Li4MoFe3P4 (Amm2), -2% biaxial strain in the (100) plane; DFT (PBE); longest distance from P to its first shell of neighbours 2.820 Å; strain normal to the (100) plane 1.428 %
Sn2RbKO3 (R-3m), -0.8% biaxial strain in the (0001) plane; DFT-LDA (remark: doubtful); mean electronic relative permittivity 6.021
PbLiAs (P42/mmc); DFT (PBEsol); density 5.878 g/cm³; mean distance to the nearest neighbour 2.616 Å; lattice constant a 4.865 Å; lattice constant c 6.901 Å; mean distance from the As site to its 2 nearest neighbours 2.433 Å
rock-salt EuTe (Fm-3m); DFT (PBEsol); net magnetic moment 3.50 μB/atom
AlGaIn4As6 (P3m1), +0.8% biaxial strain in the (0001) plane; DFT-LDA; energy relative to the unstrained cell 1.299 meV/atom; mean in-plane stress, positive in tension 1.032 GPa
SnSe, sheet; DFT (PBEsol); ionization energy 4.21 eV
BaSc2NbO6 (R32); DFT (PBE); density of states within about 0.2 eV of the Fermi level 0.503 states/eV per atom
PbCdSSe (P3m1); HSE06@PBE; calculated smallest direct gap 1.947 eV
AgCuCl2 (P3m1), +3.6% biaxial strain in the (0001) plane, other dimensions held; AM05 (remark: without LO-TO splitting); highest zone-center phonon frequency 220 cm-1
Al3GaN4 (P-43m), -1% biaxial strain in the (001) plane; HSE06@PBE; calculated band gap 4.61 eV; vs observed: Al3GaN4 (alloy, P63mc): band gap = 5.2 eV (film, doped, 295 K, photoluminescence)
Cd4Te3Se (P-43m), on the lattice of Hg4Te3Se; PBE0; calculated band gap 2.03 eV
MnP-type palladium monogermanide; DFT (r2SCAN); volume 16.2 Å³/atom; vs observed: volume = 15.75 Å³/atom (diffraction)
In3La (Pm-3m); r2SCAN+D3(BJ); density of states within about 0.2 eV of the Fermi level 0.501 states/eV per atom
SnAl2CdO6 (P-3m1); revTPSS (remark: doubtful: it includes the strain energy of another functional's geometry); formation energy -2.06 eV/atom
RuCePO (P4/nmm), at 20 GPa; DFT-LDA (remark: doubtful: the average over energy may be far from the value at the Fermi level itself, and can even change the other way); density of states within about 0.2 eV of the Fermi level 0.893 states/eV per atom
Al4P3As (I-42m), +0.5% biaxial strain in the (001) plane; rSCAN; mean electron effective mass 0.31 m_e
GaSrSi2 (P4/mmm), at 0.5 GPa; revPBE (remark: doubtful); mean Fermi velocity 6.109 10⁵ m/s
Sn2ZrPb3O9 (P-3m1); MACE-MPA-0 (machine-learned potential) (remark: without LO-TO splitting); highest zone-center phonon frequency 763 cm-1
Co4CdCaO8 (F-43m), +2% biaxial strain in the (001) plane; SevenNet-0 (machine-learned potential); volume 11.0 Å³/atom
InLaAs (I41md); DFT (r2SCAN); volume 27.9 Å³/atom
Hf3Si3N8 (R3); DFT (PBEsol); static dielectric constant 19.1
BaTiO3 (Pm-3m), on the lattice of SrTiO3; DFT (PBEsol); calculated band gap 1.85 eV; vs observed: unstrained BaTiO3 (Pm-3m): band gap = 3.41 eV (thermal gap from high-temperature equilibrium conductivity (above 600 C), conductivity minimum vs PO2)
B2 ZrRu (Pm-3m); SCAN; elastic constant C44 75.74 GPa; Poisson's ratio (Hill average) 0.293; longitudinal speed of sound in a polycrystal 5.881 km/s; transverse speed of sound in a polycrystal 3.183 km/s; elastic Debye temperature 410.2 K
layered lithium niobite, +1% biaxial strain in the (0001) plane, other dimensions held; DFT (PBEsol); mean electronic relative permittivity 8.753
Al5Ag2Ni (Pmm2), +2.4% biaxial strain in the (001) plane, other dimensions held; DFT (r2SCAN); density of states within about 0.2 eV of the Fermi level 0.318 states/eV per atom
6H-silicon carbide (P63mc), +4.5% biaxial strain in the (0001) plane, other dimensions held; HSE06@PBE; calculated smallest direct gap 4.036 eV; vs observed: unstrained SiC (3C, F-43m): smallest direct gap = 6.0 eV (298 K)
CuAu-ordered AlGaN2 (P-4m2), +1.5% shear strain between [110] and [001]; r2SCAN+D3(BJ); calculated smallest direct gap 3.471 eV
SnGeSi2O8 (Imm2), -1.2% biaxial strain in the (100) plane; SevenNet-l3i5 (machine-learned potential); energy relative to the unstrained cell 5.170 meV/atom; mean in-plane stress, positive in tension -7.373 GPa
BiInS2 (P3m1); DFT (PBE); lowest optical phonon at the zone centre (negative if imaginary) 35.07 cm⁻¹
Ba2Si3Ge (Imm2), +3% uniaxial strain along [010], other dimensions held; DFT (PBEsol); mean distance to the nearest neighbour 2.685 Å; shortest distance from Si to its first shell of neighbours 2.338 Å; longest distance from Si to its first shell of neighbours 2.558 Å
Al2RbCsCl6 (F-43m); optB88-vdW; calculated band gap 2.16 eV
Ga2B2N3P (Pmm2), at 4 GPa; PBE+D3(BJ); volume 10.5 Å³/atom